Crystal & Symmetry & Case & measured & Method & Result \\
\hline
WMoSe3Te & P3m1 & - & - & GGA-PBE & calculated widest gap in the density of states around E$_F$ 0.351 eV; calculated energy gap between occupied and unoccupied states 0.351 eV \\
ordered Ga$_{0.75}$Al$_{0.25}$Sb & Pmm2 & tellurium substituting for antimony (Te$_{Sb}$) (next to 2 Al and 2 Ga), 1 in 16 & - & GGA-PBEsol & calculated widest gap in the density of states around E$_F$ 0.202 eV; calculated energy gap between occupied and unoccupied states 0.000 eV \\
Tl$_3$AsO$_4$ (thallium(I) arsenate) & P6$_3$ & silicon substituting for arsenic (Si$_{As}$), 1 in 4 & - & HSE & calculated widest gap in the density of states around E$_F$ 3.063 eV; calculated energy gap between occupied and unoccupied states 0.127 eV; net μ$_{spin}$ per cell 0.995 μ_B; largest atomic spin magnetic moment 0.130 μ_B \\
chalcopyrite silver aluminum selenide & - & neutral selenium self-interstitial (Se$_{i}$), 32-atom cell & undoped AgAlSe2 (I-42d): band gap = 2.55 eV & HSE06@PBE & calculated widest gap in the density of states around E$_F$ 1.963 eV; calculated energy gap between occupied and unoccupied states 1.963 eV \\
Bi$_3$SbSe$_2$Te$_4$ & Cm & - & - & revPBE & calculated widest gap in the density of states around E$_F$ 0.329 eV; calculated energy gap between occupied and unoccupied states 0.329 eV \\
LiScS$_2$ & R-3m & chlorine substituting for sulfur (Cl$_{S}$), 1 in 14 & - & GGA-PBEsol & calculated widest gap in the density of states around E$_F$ 1.585 eV; calculated energy gap between occupied and unoccupied states 0.000 eV \\
Sn3ZnO4 & Pmm2 & neutral O vacancy (next to 4 Sn), 32-atom cell & - & r²SCAN+D3(BJ)-ATM & calculated widest gap in the density of states around E$_F$ 0.478 eV; calculated energy gap between occupied and unoccupied states 0.478 eV \\
willemite-II silicon nitride & I-43d & - & Si3N4 (amorphous): band gap = 5.0 eV (298 K) & PW91 & calculated widest gap in the density of states around E$_F$ 4.060 eV; calculated energy gap between occupied and unoccupied states 4.060 eV \\
ordered GaTe$_{0.25}$Se$_{0.75}$ & P3m1 & neutral selenium-site vacancy (V$_{Se}$) (site 3 of 3), 32-atom cell & - & PBE0@PBE & calculated widest gap in the density of states around E$_F$ 1.201 eV; calculated energy gap between occupied and unoccupied states 1.201 eV \\
AgCl (silver chloride) & Immm & neutral chlorine-site vacancy (V$_{Cl}$), under +3% of biaxial strain in the (110) plane, 32-atom cell & undoped AgCl (Fm-3m): band gap = 3.0 eV & DFT-LDA & calculated widest gap in the density of states around E$_F$ 1.350 eV; calculated energy gap between occupied and unoccupied states 0.000 eV \\
SiGe5N8 & Pm & - & - & PBE0+D3(BJ) & calculated widest gap in the density of states around E$_F$ 4.790 eV; calculated energy gap between occupied and unoccupied states 4.790 eV \\
wurtzite aluminum phosphide & - & germanium substituting for phosphorus (Ge$_{P}$), 1 in 18 & undoped AlP (F-43m): band gap = 2.45 eV (300 K) & GGA-PBE & calculated widest gap in the density of states around E$_F$ 1.585 eV; calculated energy gap between occupied and unoccupied states 0.000 eV \\